First-principles data

MACE-MPA-0 (machine-learned potential) predicts that YTaO4 (#115) has an atomic volume of 11.7 Å³/atom. As measured, YTaO4 (P2/c) has a volume of 12.25 Å³/atom (diffraction). MACE-MPA-0+D3(BJ) (machine-learned potential) gives ordered Mg0.25Zn0.75O (#156) (at 12 GPa) an atomic volume of 11.2 Å³/atom. r2SCAN+rVV10 gives SnGe7Se8 (Cm) an atomic volume of 24.2 Å³/atom. r²SCAN predicts that Ba3SrH6N2Se12 (P-6) has an atomic volume of 24.0 Å³/atom.